crystal	symmetry	theory	remark	average volume per atom [Å3/atom]	observed
NaCl-type SnS	-	DFT-PBEsol	-	24	volume = 24.39 Å³/atom (diffraction)
VFe2Co	P4/mmm	DFT-PBEsol	doubtful	11	-
Fe3GeC	Pm-3m	DFT-PBEsol	-	10	-
BAs	P63/mmc	DFT (LDA)	-	18	BAs (F-43m): volume = 13.63 Å³/atom (diffraction)
BN	P-6m2	r2SCAN+rVV10	-	9	BN (F-43m): volume = 5.91 Å³/atom (diffraction)
TiVO4	Cmmm	DFT-PBE	-	10	-
Zn2ScInAl2O8	C2/m	DFT-PBEsol	-	11	-
CuAl3	Pm-3m	DFT-PBE	-	15	-
GeSiO4	P21	PBE+D3(BJ)	-	14	-
PdSe2	Pa-3	DFT-PBE	-	21	PdSe2 (Pbca): volume = 21.20 Å³/atom (diffraction)
SiGe	Ama2	DFT-PBEsol	-	21	-
Ga3As2Sb	P3m1	DFT-PBEsol	-	25	-
L10 AuAg	-	MACE-MPA-0 (machine-learned potential)	-	18	-
chalcopyrite MgSiP2	-	DFT-PBEsol	-	21	volume = 20.65 Å³/atom (diffraction)
Ga2PAs	Pmn21	PET-OMAD-S (machine-learned potential)	-	21	-
ScTaGa2Si2	C2	PET-OMAD-S (machine-learned potential)	-	16	-
cubic HgTe	F-43m	RPBE	-	37	volume = 33.50 Å³/atom (diffraction)
InGa2N3	Cmc21	r2SCAN+D3(BJ)	-	13	-
Bi3SbSe2Te4	Cm	PBE+D3(BJ)	-	31	-
Hf2TiZrS8	P2/m	PBE+D3(BJ)	-	21	-
In2GaSb3	Imm2	MACE-MPA-0 (machine-learned potential)	-	34	-
TaNb2N3	R32	DFT (r2SCAN)	-	11	-
V2HfTa2C5	Imm2	MACE-MPA-0 (machine-learned potential)	-	11	-
MgZnO2	P3m1	DFT-PBEsol	-	12	-
Al	Fm-3m	EAM (force field)	-	16	volume = 16.60 Å³/atom (diffraction)
TiO2-II	Pbcn	DFT-PBEsol	-	10	TiO2 (P42/mnm): volume = 10.40 Å³/atom (diffraction)
rock-salt BaTe	-	MACE-MPA-0+D3(BJ) (machine-learned potential)	-	43	volume = 42.62 Å³/atom (diffraction)
ZnHgSeTe	R3m	Stillinger-Weber (force field)	-	28	-
Sn3PbS4	Pm-3m	PET-OMAD-S (machine-learned potential)	-	24	-
CsRbH2	P4/mmm	DFT (r2SCAN)	-	30	-
Ca4Te3Se	Pm-3m	DFT (LDA)	-	29	-
Na2CO3	C2/m	DFT (r2SCAN)	-	11	volume = 11.39 Å³/atom (110 K, diffraction)